First-principles data

## C5H5NS3 (P-1)
HISS results
calculated VBM–CBM gap: 3.10 eV

## HCoOCl (P6_3mc), magnetic configuration: parallel
PBEsol results
remark: doubtful: the gap is so narrow that the bands may be crossed or inverted
calculated VBM–CBM gap: 0.09 eV

## intermetallic Co5Ru2 (C2/m)
N12 results
calculated VBM–CBM gap: 0.00 eV

## A15 Mo3Al (Pm-3n), -2% uniaxial strain along [111]
PBEsol+DMFT results
calculated VBM–CBM gap: 0.00 eV
expt.: unstrained Mo3Al (Pm-3n): band gap = 0 eV (a metal, no gap)

## fcc argon, at p = 3 GPa
HSE06+D3 results
calculated VBM–CBM gap: 10.74 eV
expt.: Ar (fcc, Fm-3m) at ambient pressure: band gap = 14.2 eV

## ZnIn4As4S (R3m), constrained to the ZnGa4As4S lattice
HSE06 results
calculated VBM–CBM gap: 1.05 eV

## LiCoCl3 (lithium cobalt chloride) (Cmc2_1), (001)-layered antiferromagnetic order
HSE06+D3(BJ) results
calculated VBM–CBM gap: 4.20 eV

## inverse perovskite Ti3InN, -2.4% biaxial strain parallel to (111)
r2SCAN results
calculated VBM–CBM gap: 0.00 eV